crystal  space group  case  expt.  method  remark  result
monoclinic MnCdS<sub>2</sub>  Cm, #8  -  -  DFT (PBEsol)  -  average volume per atom 22.3 Å³ per atom
PbVS3  Cmc21  on the lattice of BaVS3  -  DFT (PBEsol)  -  density of states within about 0.2 eV of the Fermi energy 0.453 states/eV per atom; spin polarization near E<sub>F</sub> 69.84 %; maximum local spin moment 0.674 μB
monoclinic Hg<sub>5</sub>PbSe<sub>6</sub>  C2/m, #12  on the lattice of PbSn5Se6  -  DFT (PBEsol)  -  calculated bandgap 0.00 eV
CaMgZnSi2  I-4m2  -  -  MACE-MPA-0 (machine-learned potential)  -  bulk elastic modulus 56 GPa
tetragonal ZnMn<sub>2</sub>W  P4/mmm, #123  -  -  WC  -  net spin moment 0.43 Bohr magnetons per atom
Nb3W2Mo3  Immm  -  -  PET-OMat-S (machine-learned potential)  -  wavenumber of the lowest-lying optical phonon at the Brillouin zone centre (negative if imaginary) 92.99 1/cm
tetragonal MnBeO<sub>2</sub>  I-42d, #122  -  -  r2SCAN+SOC  not the ground state  maximum local spin moment 4.458 μB; maximum magnitude of the site-projected orbital moment 0.000 μB
trigonal Ti<sub>2</sub>HfSiC<sub>4</sub>  P3m1, #156  -  -  DFT-LDA  -  harmonic mean of the directional hole effective masses 1.400 m_0
orthorhombic SnIn<sub>3</sub>Au<sub>3</sub>Co  Pmm2, #25  spins alternating (001) planes  -  optPBE-vdW  -  net spin moment 0.00 Bohr magnetons per atom
trigonal Ga<sub>3</sub>Se<sub>2</sub>S  P3m1, #156  at 4 GPa  -  PET-MAD-S 1.6+D3(BJ) (machine-learned potential)  -  average volume per atom 21.3 Å³ per atom
tetragonal PdIrMnTi  P4<sub>2</sub>/mmc, #131  -  -  DFT (PBEsol)  without LO-TO splitting  maximum zone-center phonon frequency (no LO-TO splitting) 295 1/cm
rhombohedral InTiBr<sub>6</sub>  R-3, #148  -  -  HSE06 hybrid DFT  -  calculated bandgap 0.00 eV
IrCo6  R-3m  -  -  SevenNet-l3i5 (machine-learned potential)  -  C44 82.44 GPa; VRH Poisson's ratio 0.312; aggregate compressional wave velocity V<sub>P</sub> 5.448 km/s; transverse acoustic velocity v<sub>T</sub> in polycrystalline form 2.849 km/s; Debye temperature from elastic wave velocities 417.1 K
Tl2NbBr4I2  I4/mmm  -  -  PET-OMat-S (machine-learned potential)  -  wavenumber of the lowest-lying optical phonon at the Brillouin zone centre (negative if imaginary) -36.38 1/cm
tetragonal PbPt<sub>5</sub>P  P4/mmm, #123  -2.4% biaxial strain in the (110) plane  -  r2SCAN meta-GGA  -  ε<sub>zz</sub> (z normal to the (110) plane) 2.173 %
orthorhombic Ga<sub>3</sub>PtY<sub>4</sub>  Imm2, #44  -  -  DFT (PBEsol)  -  density of states within about 0.2 eV of the Fermi energy 0.749 states/eV per atom
trigonal SnPbMgS<sub>3</sub>  P3m1, #156  -  -  r2SCAN meta-GGA  -  Debye temperature from elastic wave velocities 288.9 K
hexagonal SnGa<sub>5</sub>Ba<sub>5</sub>  P-6m2, #187  -1.2% biaxial strain in the (0001) plane  unstrained SnGa5Ba5 (P-6m2): a = 5.995, c = 10.86 Å (diffraction)  r2SCAN meta-GGA  -  unit cell dimension a 5.995 Å; unit-cell edge length c 10.90 Å; crystallographic density D<sub>x</sub> 5.650 g/cm^3; ⟨d<sub>NN</sub>⟩ 3.110 Å; minimum first-shell distance around Ba 3.461 Å; largest Ba–ligand distance in the first coordination shell 4.463 Å
tetragonal B<sub>2</sub>PAs  I-42d, #122  +0.8% uniaxial strain along [001]  -  r2SCAN meta-GGA  -  harmonic mean of the directional hole effective masses 0.254 m_0; strain energy per atom 0.718 meV per atom; uniaxial stress (tension positive) 2.399 GPa
tetragonal CrSb<sub>2</sub>O<sub>6</sub>  P4<sub>2</sub>/mnm, #136  -  -  PET-OMat-S (machine-learned potential)  -  arithmetic mean of the Voigt and Reuss shear moduli 68.69 GPa; VRH-averaged elastic modulus E 180.5 GPa; C11 201.8 GPa; C12 137.4 GPa; C13 113.9 GPa; C33 347.4 GPa
rhombohedral SnCdPb<sub>2</sub>Te<sub>4</sub>  R3m, #160  -  -  HSE06 hybrid DFT  -  calculated E<sub>g</sub>^dir 0.875 eV
BaS  P63/mmc  +4.5% shear strain between [0001] and [11-20]  unstrained BaS (phase not stated): smallest direct gap 3.94 eV (2 K, at X)  SCAN0  -  calculated E<sub>g</sub>^dir 4.027 eV
La6MoO12  R-3  -  -  PET-OMat-S (machine-learned potential)  without LO-TO splitting  maximum zone-center phonon frequency (no LO-TO splitting) 667 1/cm
Ba2SrY3Ag3Sn3  Imm2  -  -  HSE06 hybrid DFT  -  density of states within about 0.4 eV of the Fermi energy 0.454 states/eV per atom